Computed values

KLaSe2 (R-3m) by evGW0@r2SCAN → calculated band-gap energy 3.70 eV
NbTaSc2O8 (Pnc2), at p = 8 GPa by DFT-r2SCAN → calculated band-gap energy 3.50 eV
Pb2Ir2Mg (Pmmn), in the MgIr2Sn2 lattice by DFT-PBEsol → calculated band-gap energy 0.00 eV
Ta2W3Nb2 (R-3m) by DFT-PBEsol → calculated band-gap energy 0.00 eV
Ga4HgAs4S (R3m), ε_biax = -1.2% in the (10-10) plane by DFT-HSE06 → calculated band-gap energy 1.23 eV
CuLaBaS2Se (Cmcm), ε_biax = +1.5% in the (100) plane by BEEF-vdW → calculated band-gap energy 1.43 eV
PbSnO3 (C2/m), -0.75% biaxial strain in the (001) plane by revPBE0 → calculated band-gap energy 3.77 eV [experimental value: unstrained PbSnO3 (Fd-3m): band gap = 2.8 eV (powder, UV-vis diffuse reflectance)]
AlIn2As2Sb (P-3m1), ε_biax = -0.5% in the (0001) plane by DFT-PBEsol → calculated band-gap energy 0.00 eV